Computed values

trigonal HgZn$_{2}$S$_{2}$Se(11-20) surface [#156] (7.9 Å thick) was studied in SCAN+rVV10, where its ionisation energy equals 6.1 eV.
Within r2SCAN meta-GGA, $\mathrm{Fe_{Pt}}^{0}$ in tetragonal MnFe$_{3}$Co$_{3}$Pt [#99] (32 atoms per supercell) (remark: not the ground state) is found to have a density of states N(E) averaged over approximately E$_{F}$ ± 0.4 eV of 0.804 states/eV per atom, a spin polarisation near the Fermi level of -60.55 %, a net μ$_{spin}$ per cell of 71.88 Bohr magnetons and a maximum spin magnetic moment on a single atom of 3.479 Bohr magnetons.
Within HSE06 hybrid DFT, Cd substituting for Al in La2Ir4AlSn3 [P-4m2] (1 in 4) is found to have a density of states N(E) averaged over approximately E$_{F}$ ± 0.4 eV of 0.481 states/eV per atom.
Within r2SCAN meta-GGA, the (010) surface of Au6Ag2Ge [Cmmm] (14.1 Å film) is found to have a surface energy per unit area of 1.0 J m-2.
tetragonal SrRuPF(100) surface [#129] (4.0 Å thick) was studied in GGA-PBEsol, where its surface energy per unit area equals 1.3 J m-2.
$\mathrm{C_{i}}^{0}$ in trigonal Sc$_{2}$HfN$_{3}$ [#164] (24-atom host supercell, chemical potentials taken from the elemental phases) was studied in SCAN (remark: doubtful: it includes the strain energy of another functional's geometry), where its E$_{f}$ equals 5.2 eV.
Experiment gives undoped HZn2BO4 (P21) a band gap of 5.33 eV (powder, 295 K, diffuse reflectance). Within HSE06 hybrid DFT, $\mathrm{Si_{B}}$ in monoclinic HZn$_{2}$BO$_{4}$ [#4] (Si doping level: 12.5%) is found to have a calculated largest energy gap near the Fermi level of 2.331 eV, a calculated gap between the highest occupied and lowest unoccupied levels of 2.087 eV, a net μ$_{spin}$ per cell of 1 Bohr magnetons and a maximum spin magnetic moment on a single atom of 0.111 Bohr magnetons.
A two-dimensional (2D) nanosheet of cadmium diiodide was studied in r2SCAN meta-GGA, where its E$_{vac}$ − E$_{CBM}$ equals 3.7 eV.
Within GGA-PBEsol, hexagonal Ti$_{4}$CuGaN$_{2}$(11-20) surface [#187] (7.4 Å thick) is found to have a surface energy per unit area of 2.2 J m-2.
orthorhombic Ru$_{2}$Ni$_{3}$Si$_{5}$ [#65] was studied in revTPSS, where its density of states N(E) averaged over approximately E$_{F}$ ± 0.4 eV equals 0.349 states/eV per atom.
A sheet of Mg2SeI2 [R-3m] (3 layers) was studied in DFT-LDA, where its E$_{vac}$ − E$_{CBM}$ equals 3.8 eV.
monoclinic Pt$_{2}$AuAg$_{8}$(001) surface [#12] (6.1 Å thick) was studied in HSE06 hybrid DFT, where its density of states N(E) averaged over approximately E$_{F}$ ± 0.2 eV equals 0.244 states/eV per atom.
BaCoSe2O8 [C2/m] was studied in GGA-PBEsol (remark: doubtful: the cell isn't fully relaxed), where its mean atomic volume equals 15 Å³/atom.
Within r2SCAN meta-GGA, cubic Y$_{2}$RuCo [#225] is found to have an incompressibility of 109 GPa.
Sb2OS2 [Cmc21] was studied in TASK, where its m$_{h}$* (harmonic average over directions) equals 0.532 m_e.
orthorhombic V$_{5}$Mn$_{6}$Ge(010) surface [#65] (12.0 Å thick) was studied in r2SCAN meta-GGA (remark: doubtful), where its surface energy per unit area equals 2.3 J m-2.
Within vdW-DF-cx, triclinic ScHf$_{5}$N$_{5}$ [#2] is found to have a density of states N(E) averaged over approximately E$_{F}$ ± 0.4 eV of 0.322 states/eV per atom.
monoclinic Au$_{4}$GeBi$_{2}$(010) surface [#11] (9.2 Å thick) was studied in GGA-PBEsol, where its density of states N(E) averaged over approximately E$_{F}$ ± 0.2 eV equals 0.401 states/eV per atom.
Within HSE06 hybrid DFT, cubic RbKNaSb(110) surface [#216] (11.5 Å thick) is found to have an E$_{vac}$ − E$_{CBM}$ of 2.0 eV.
A slab cut parallel to the (100) plane of LaTi$_{2}$Ga$_{4}$ (~14 Å thick, indexed on the ordered crystal's axes, outermost Ga replaced by In) was studied in HISS, where its calculated band gap E$_{g}$ equals 0.0 eV.
$\mathrm{Nb_{Sb}}^{0}$ (4-fold site) in orthorhombic ScNbCo$_{2}$Sb$_{2}$ [#31] (24 atoms per supercell) was studied in r2SCAN meta-GGA, where its mean radial shift ⟨Δr⟩ of the defect's first neighbours (negative if inward) equals -0.139 Å and its maximum atomic displacement in the host lattice equals 0.141 Å.
Within HSE06 hybrid DFT, cubic MoAl [#227] is found to have a calculated band gap E$_{g}$ of 0.0 eV.
Within r²SCAN+SOC, orthorhombic MgPd$_{2}$(001) surface [#62] (12.2 Å thick) (remark: doubtful: it includes the strain energy of another functional's geometry) is found to have a surface energy per unit area of 1.5 J m-2.
Within GGA-PBEsol, monoclinic Ti$_{2}$IrGe$_{2}$ [#12] is found to have a formation energy from the elements of -0.6 eV per atom.